Calculated properties

r2SCAN meta-GGA gives TaTe<sub>4</sub> [P4/mcc, No. 124] a volume per atom of 30.3 Å³/atom. In the lab, TaTe4 (P4cc) shows a volume of 28.89 Å³/atom (diffraction).